K2CoSnO4 (space group I-4, No. 82), neutral V(K) defect (site 2 of 2), supercell size: 32 atoms by PBEsol → DOS within ~0.4 eV of EF 0.298 states/eV per atom, degree of spin polarisation around EF -90.43 %, net spin magnetisation per cell 13 μ_B, maximum local spin moment 2.569 μ_B
monoclinic Na3ScF6(0 0 1), 4.1 Å thick by LDA → E_vac − E_CBM 1.05 eV
Cu3BiS4 (space group Pmn21, No. 31) by r2SCAN → unit cell dimension a 7.643 Å, cell parameter along the b axis 6.566 Å, lattice parameter c 6.429 Å
CaCu8Zn4 (space group C2/m), Hg substituting for Zn, 1 in 8 by PBEsol → DOS within ~0.4 eV of EF 0.352 states/eV per atom
Hf5NbN6 (space group P-6m2, No. 187), neutral V(Nb) defect, supercell size: 48 atoms, reference: pure elements by r2SCAN+SOC (remark: doubtful: it includes the strain energy of another functional's geometry) → energy of formation 2.88 eV
GaAl5As3Sb3 (space group P3m1, No. 156), Se(As) defect (next to 3 Al and 1 Ga), site fraction 1/12 by r2SCAN (remark: doubtful) → substitutional energy 0.37 eV
BeAg2SnSe4 (space group I-4) by r2SCAN+rVV10 → mh* (harmonic average over directions) 0.337 m_0
Ti3W (space group Cmcm), (001) surface, 8.8 Å film by r2SCAN → DOS within ~0.2 eV of EF 1.244 states/eV per atom
In4As3Sb (space group I-42m, No. 121), neutral As(Sb) defect, supercell size: 32 atoms by rMS-RPBEl → calculated energy separation between the highest filled and lowest empty states 0.000 eV
AuZn5(0 1 0) (space group P21/m, No. 11), 16.0 Å thick by HSE12s (remark: doubtful: it includes the strain energy of another functional's geometry) → surface energy σ 0.92 J m-2
InAl4P2As3 (space group Imm2), (100) surface, 6.0 Å film by PBEsol+D3(BJ) (remark: doubtful: the gap is so narrow that the bands may be crossed or inverted) → calculated bandgap 0.04 eV
Co2PdSe4 (space group C2/m, No. 12) by HISS → cell volume per atom 17.6 Å³ per atom
layered perovskite NaLaTiO4(1 0 0), 3.7 Å thick by PBEsol → E_vac − E_CBM 2.06 eV
K2Li2SnTe4(1 1 0) (space group Fmm2, No. 42), 17.3 Å thick by LDA (remark: doubtful: it includes the strain energy of another functional's geometry) → surface energy σ 0.35 J m-2
CoAg (space group P-3m1) by HSE06 → DOS within ~0.4 eV of EF 0.284 states/eV per atom, degree of spin polarisation around EF -25.37 %, maximum local spin moment 2.234 μ_B
NbW3S7Se (space group Cm, No. 8), neutral V(S) defect (site 6 of 7), supercell size: 24 atoms by r2SCAN+D3(BJ) → average displacement of first-nearest-neighbor atoms away from the defect site -0.076 Å, max. displacement of host atoms 0.097 Å
Na2AuCoO4 (space group Amm2), (010) surface, 3.6 Å film by PBEsol+U (remark: not the ground state) → net magnetization 0.25 Bohr magnetons per atom
WMoSi2 (space group P4mm, No. 99) by PBEsol → single-crystal elastic constant C13 172.4 GPa, single-crystal elastic constant C33 425.7 GPa, single-crystal elastic constant C44 209.0 GPa, Poisson's ratio (Hill) 0.228, longitudinal sound speed in the polycrystalline material 6.775 km/s, vt (polycrystal) 4.022 km/s
CaScSe2 (space group P4/nmm), (100) surface, 6.0 Å film by vdW-DF3-opt2 → DOS within ~0.2 eV of EF 0.609 states/eV per atom
CdSnZnO3(0 1 0) (space group P21/m, No. 11), 6.6 Å thick by PBEsol → calculated bandgap 0.83 eV
Ba6PtS5(0 1 0) (space group C2/m, No. 12), 13.4 Å thick by HSE06 → calculated bandgap 2.75 eV
Ba2YNbO6(1 1 0) (space group Fm-3m, No. 225), 8.9 Å thick by AM05 → calculated min. direct gap 2.383 eV; vs experimental value: bulk Ba2YNbO6 (Fm-3m): band gap = 3.8 eV (powder, diffuse reflectance)
Ca4BiTe2I (space group I4/mmm) by PBEsol → unit cell dimension a 6.332 Å, lattice parameter c 12.82 Å
NiSnSb2 (space group P3m1, No. 156) by BLYP → cell volume per atom 31.5 Å³ per atom
Sn2Ge3SiN8 (space group Imm2, No. 44), neutral V(N) defect (next to 2 Ge and 2 Sn), supercell size: 28 atoms, reference: pure elements by PBEsol → energy of formation 1.56 eV
DyTi2Ga4 (space group I4/mmm, No. 139) by PBEsol+DMFT → highest long-lived on-site d-electron moment in the paramagnetic (PM) phase 0.294 μ_B, largest instantaneous d-shell magnetic moment 1.659 μ_B, quasiparticle mass enhancement factor m*/mb 1.204
NbPd2 (space group Immm, No. 71), Zr(Nb) defect, site fraction 1/9 by vdW-DF3-opt1 → DOS within ~0.4 eV of EF 0.646 states/eV per atom
VGe2O6 (space group C2/c, No. 15) by CHGNet 0.3.0 (machine-learned potential) → lowest zone-center optical phonon frequency (negative if imaginary) 46.99 cm⁻¹
LaSc2Rh9 (space group C2/m, No. 12) by r2SCAN (remark: doubtful: it includes the strain energy of another functional's geometry) → ΔHf -0.56 eV atom⁻¹
Nb3W (space group P4/mmm) by SOGGA → DOS within ~0.4 eV of EF 1.068 states/eV per atom
GeS (space group R3m) by HSE06 → calculated widest DOS gap near the Fermi level EF 0.345 eV, calculated energy separation between the highest filled and lowest empty states 0.345 eV; vs experimental value: GeS (phase not stated): band gap = 1.65 eV (indirect, bulk)
BaTiP2S8 (space group P-3, No. 147), Si(P) defect, site fraction 1/6 by HSE06 → calculated widest DOS gap near the Fermi level EF 1.646 eV, calculated energy separation between the highest filled and lowest empty states 0.000 eV